DFT results

According to GGA-PBEsol, cubic AlCoIrSc [F-43m] (remark: without LO-TO splitting) has a maximum zone-center phonon frequency (no LO-TO splitting) of 322 cm⁻¹. In the lab, unstrained ZnS (F-43m) shows a highest zone-centre phonon of 278 cm⁻¹ (at 16 K, by Raman scattering). At the GGA-PBEsol level, 2H-zinc sulphide (+2% biaxial strain parallel to (10-10)) (remark: without LO-TO splitting) shows a maximum zone-center phonon frequency (no LO-TO splitting) of 321 cm⁻¹. Experimentally, unstrained CuI (F-43m) has a highest zone-centre phonon of 133 cm⁻¹ (single crystal, 80 K, Raman). According to r²SCAN, cubic CuI (copper iodide) [F-43m] (in the CuAt lattice) (remark: without LO-TO splitting) has a maximum zone-center phonon frequency (no LO-TO splitting) of 89 cm⁻¹. According to HSE, hexagonal Al3Zn [P-6m2] (remark: without LO-TO splitting) has a maximum zone-center phonon frequency (no LO-TO splitting) of 280 cm⁻¹. According to r2SCAN+D3(BJ)-ATM, monoclinic SnZrSr2O6 [C2/m] (remark: without LO-TO splitting) has a maximum zone-center phonon frequency (no LO-TO splitting) of 794 cm⁻¹. According to GGA-PBEsol, orthorhombic Al2Co3Ge [Cmmm] (in the Co3Ga2Ge lattice) (remark: without LO-TO splitting) has a maximum zone-center phonon frequency (no LO-TO splitting) of 367 cm⁻¹. According to GGA-PBEsol, tetragonal Ag2BeGeS4 [I-42m] (in the BeAg2SnS4 lattice) (remark: without LO-TO splitting) has a maximum zone-center phonon frequency (no LO-TO splitting) of 496 cm⁻¹. As measured, unstrained AgGaS2 (I-42d) has a highest zone-centre phonon of 368.3 cm⁻¹ (E(TO) mode). At the MACE-MPA-0 (machine-learned potential) level, chalcopyrite silver thiogallate (uniaxial [110] strain of +2.4%) (remark: without LO-TO splitting) shows a maximum zone-center phonon frequency (no LO-TO splitting) of 325 cm⁻¹. According to GGA-PBEsol, orthorhombic Na2RbH3 [Immm] (uniaxial [001] strain of -0.75%) (remark: without LO-TO splitting) has a maximum zone-center phonon frequency (no LO-TO splitting) of 913 cm⁻¹. According to r²SCAN, trigonal Zn2CdMg3S6 [P3m1] (remark: without LO-TO splitting) has a maximum zone-center phonon frequency (no LO-TO splitting) of 406 cm⁻¹. At the HSE06+D3(BJ) level, ZrReS4 [Cm] (remark: without LO-TO splitting) shows a maximum zone-center phonon frequency (no LO-TO splitting) of 418 cm⁻¹. According to GGA-PBEsol, monoclinic Sr6AsN [C2/m] (remark: without LO-TO splitting) has a maximum zone-center phonon frequency (no LO-TO splitting) of 267 cm⁻¹. At the PET-MAD-S 1.6 (machine-learned potential) level, rhombohedral KAuF6 (potassium hexafluoroaurate) [R-3m] (remark: without LO-TO splitting) shows a maximum zone-center phonon frequency (no LO-TO splitting) of 615 cm⁻¹. According to BEEF-vdW, rhombohedral GaCdAsS [R3m] (remark: without LO-TO splitting) has a maximum zone-center phonon frequency (no LO-TO splitting) of 290 cm⁻¹. At the PBE0 level, tetragonal Hg2CdMgSe4 [I-42m] (uniaxial [100] strain of +0.8%) (remark: without LO-TO splitting) shows a maximum zone-center phonon frequency (no LO-TO splitting) of 271 cm⁻¹. When unstrained WF5 (C2/m) is measured, the highest zone-centre phonon is 751 cm⁻¹ (powder, 295 K, ATR infrared spectroscopy). At the rVV10 level, monoclinic WF5 (tungsten pentafluoride) [C2/c] (-1.2% biaxial strain parallel to (001)) (remark: without LO-TO splitting) shows a maximum zone-center phonon frequency (no LO-TO splitting) of 689 cm⁻¹. According to GGA-PBEsol, orthorhombic Zn2Mg2S3Te [Cmmm] (remark: without LO-TO splitting) has a maximum zone-center phonon frequency (no LO-TO splitting) of 292 cm⁻¹. According to GGA-PBEsol, cubic Au5Sr [F-43m] (remark: without LO-TO splitting) has a maximum zone-center phonon frequency (no LO-TO splitting) of 210 cm⁻¹. According to r²SCAN, In2Ga3P4Sb [R3m] (remark: without LO-TO splitting) has a maximum zone-center phonon frequency (no LO-TO splitting) of 368 cm⁻¹. According to GGA-PBEsol, PbRhCl6 [R-3m] (on the lattice of BaRhCl6) (remark: without LO-TO splitting) has a maximum zone-center phonon frequency (no LO-TO splitting) of 342 cm⁻¹. According to r²SCAN, tetragonal CdLi2Br4 [P-42m] (remark: without LO-TO splitting) has a maximum zone-center phonon frequency (no LO-TO splitting) of 330 cm⁻¹. According to MACE-MPA-0 (machine-learned potential), GaSbTe3 [P21/m] (remark: without LO-TO splitting) has a maximum zone-center phonon frequency (no LO-TO splitting) of 177 cm⁻¹. According to GGA-PBEsol, RbAgS [P4/nmm] (remark: without LO-TO splitting) has a maximum zone-center phonon frequency (no LO-TO splitting) of 221 cm⁻¹. According to r²SCAN, tetragonal V2TiZrSi2 [P4mm] (remark: without LO-TO splitting) has a maximum zone-center phonon frequency (no LO-TO splitting) of 406 cm⁻¹. According to r²SCAN, tetragonal AlAgZr2 [P4/mmm] (uniaxial [110] strain of +1%) (remark: without LO-TO splitting) has a maximum zone-center phonon frequency (no LO-TO splitting) of 301 cm⁻¹. At the r²SCAN level, orthorhombic Bi2OTe2 [Cmc21] (remark: without LO-TO splitting) shows a maximum zone-center phonon frequency (no LO-TO splitting) of 489 cm⁻¹. According to GGA-PBEsol, trigonal Nb2FePb3O9 [P-3m1] (in the Ba3FeNb2O9 lattice) (remark: without LO-TO splitting) has a maximum zone-center phonon frequency (no LO-TO splitting) of 725 cm⁻¹. According to PET-OMat-S (machine-learned potential), tetragonal Au6PdIn [I4/mmm] (remark: without LO-TO splitting) has a maximum zone-center phonon frequency (no LO-TO splitting) of 141 cm⁻¹. According to HSE, orthorhombic AlGa3P2Sb2 [Cmm2] (uniaxial [001] strain of +4.5%) (remark: without LO-TO splitting) has a maximum zone-center phonon frequency (no LO-TO splitting) of 382 cm⁻¹. At the GGA-PBEsol level, orthorhombic Co3SrBaO5 [Amm2] (remark: without LO-TO splitting) shows a maximum zone-center phonon frequency (no LO-TO splitting) of 713 cm⁻¹. According to GGA-PBEsol, tetragonal PdBa2H4 [I4/mmm] (remark: without LO-TO splitting) has a maximum zone-center phonon frequency (no LO-TO splitting) of 1732 cm⁻¹. At the PET-OMat-S (machine-learned potential) level, orthorhombic Ir2VTaO8 [Immm] (remark: without LO-TO splitting) shows a maximum zone-center phonon frequency (no LO-TO splitting) of 796 cm⁻¹.